C3H12B5NO10 (P-1): theory against experiment

Volume: calculated: r2SCAN+rVV10 8.56 Å³/atom | expt.: 9.06 Å³/atom (120 K, diffraction)